Calculated properties

Compound; Symmetry; Case; Theory; Remark; Result; experiment
L12 Pt3Sn; Pm-3m; -; HISS; -; volume 16.0 Å³/atom; volume 16.00 Å³/atom (diffraction)
trigonal HfSSe; P3m1; -1.5% (0001) biaxial strain; r²SCAN+D3(BJ); -; "energy relative to the unstrained cell 5.877 meV/atom; mean in-plane stress, positive in tension -2.623 GPa"; -
NbZn2; P6/mmm; -; HISS+SOC; -; lowest optical phonon at the zone centre (negative if imaginary) 103.2 cm⁻¹; -
Ti2TaNbGe2; P-4m2; -; DFT-r2SCAN; -; "density of states within about 0.2 eV of the Fermi level 0.543 states/eV per atom; Drude plasma energy (mean over directions) 3.926 eV; Drude plasma energy (in the basal plane) 4.358 eV; Drude plasma energy (along c) 2.874 eV; resistivity times mean free path, ρλ (mean over directions) 15.52 10⁻¹⁶ Ω m²; resistivity times mean free path, ρλ (in the basal plane) 13.76 10⁻¹⁶ Ω m²"; -
monoclinic KNaYScTe4; P2/m; -; DFT-r2SCAN; -; lowest optical phonon at the zone centre (negative if imaginary) 55.15 cm⁻¹; -
rhombohedral ordered Ga0.75Al0.25P0.25As0.75; R3m; at 6 GPa; MACE-MPA-0 (machine-learned potential); -; lowest optical phonon at the zone centre (negative if imaginary) 48.82 cm⁻¹; -
tetragonal LaZnGe3; I-4m2; -; DFT-HSE06; -; density of states within about 0.2 eV of the Fermi level 0.312 states/eV per atom; -
monoclinic CaV2O6; C2/m; -; DD-PBE0+SOC; -; calculated band gap 5.50 eV; -
CoAu2AgIn; P3m1; -; PET-OMat-S (machine-learned potential); -; energy of formation 0.12 eV/atom; -
trigonal InGaAl4P6; P3m1; -1% (0001) biaxial strain; MS0; -; "energy relative to the unstrained cell 2.462 meV/atom; mean in-plane stress, positive in tension -1.898 GPa"; -
rhombohedral ordered Mg0.4Cd0.6Se0.6Te0.4; R3m; uniaxial strain ε = -2.4% along [0001]; DFT-PBEsol; -; "energy relative to the unstrained cell 2.792 meV/atom; uniaxial stress, positive in tension -1.224 GPa"; -
RbLi2CuS2; I4/mmm; -; DFT-PBEsol; without LO-TO splitting; top optical phonon 437 cm-1; -
rhombohedral HfV2C2; R-3m; -; MACE-MPA-0 (machine-learned potential); -; energy of formation -0.57 eV/atom; -
rhombohedral Zn2Ga2O5; R3m; +1.5% (10-10) biaxial strain; DFT-HSE06; -; "calculated smallest direct gap 2.861 eV; energy relative to the unstrained cell 3.564 meV/atom; mean in-plane stress, positive in tension 3.472 GPa"; -
rhombohedral B2PSb; R3m; -; DFT-HSE06; -; volume 14.7 Å³/atom; -
Au2Ga2GeO6; C2/m; at 9 GPa; DFT-HSE06; -; volume 12.0 Å³/atom; -
rhombohedral Ba2AgAs; R-3m; -; DFT-r2SCAN; -; "lowest optical phonon at the zone centre (negative if imaginary) 54.69 cm⁻¹; mean lattice thermal conductivity at 300 K 0.992 W/(m K); lattice thermal conductivity across the c axis at 300 K 1.101 W/(m K); lattice thermal conductivity along the c axis at 300 K 0.773 W/(m K); mean lattice thermal conductivity at 300 K with a single isotope of each element 0.994 W/(m K)"; -
cubic Ag6SbAsO8; P23; -; TPSS; -; density of states within about 0.4 eV of the Fermi level 0.380 states/eV per atom; -
tetragonal ZnAlBO4; I-4; -; HSE06+BSE; -; "binding energy of the lowest direct exciton 0.589 eV; energy of the lowest bright exciton 5.804 eV; refractive index at 589 nm with excitons 1.777"; -
monoclinic Li2ZnSnSe2Te2; C2; -; DFT-HSE06; -; volume 27.7 Å³/atom; -
SnTiS2Se2; C2; -; DFT-PBEsol; -; volume 29.3 Å³/atom; -
orthorhombic HfTa2NbC4; Pmmm; -; DFT (LDA); doubtful: it includes the strain energy of another functional's geometry; energy of formation -0.78 eV/atom; -
rhombohedral Li4HgN2; R-3m; -; PBEsol on HSE06 bands + spin-orbit coupling; -; "electron mobility at 300 K (mean over directions) 198.3 cm²/(V s); electron mobility at 300 K (in the basal plane) 243.2 cm²/(V s); electron mobility at 300 K (along c) 108.4 cm²/(V s); hole mobility at 300 K (mean over directions) 40.95 cm²/(V s); hole mobility at 300 K (in the basal plane) 39.08 cm²/(V s); hole mobility at 300 K (along c) 44.67 cm²/(V s)"; -
orthorhombic CsAlSeS; Ama2; uniaxial strain ε = +0.5% along [001]; r²SCAN50; -; calculated band gap 6.35 eV; -
orthorhombic Cs2AuAs; Cmcm; -; DFT-PBEsol; without LO-TO splitting; top optical phonon 206 cm-1; -
tetragonal LiZnPO4; I-4; uniaxial strain ε = +0.5% along [100]; r²SCAN+D3(BJ)-ATM; -; calculated band gap 4.92 eV; -
VPd2Zn; P4/mmm; -; PET-OMAD-S (machine-learned potential); without LO-TO splitting; top optical phonon 260 cm-1; -
rhombohedral PbRuF6; R-3; -; DFT-PBEsol; -; energy of formation -1.96 eV/atom; -
tetragonal MgZrCu; P4/nmm; -; r²SCAN+SOC; -; density of states within about 0.2 eV of the Fermi level 0.385 states/eV per atom; -
BeZnTeSe; Cc; -; SCAN; doubtful: it includes the strain energy of another functional's geometry; energy of formation -0.64 eV/atom; -
Ag4SiGeSe6; Cm; -; PET-OMat-S (machine-learned potential); -; energy of formation -0.22 eV/atom; -
AgNb3O8; C2/c; -; r²SCAN+D3(BJ); -; mean electron mass 1.62 m_e; -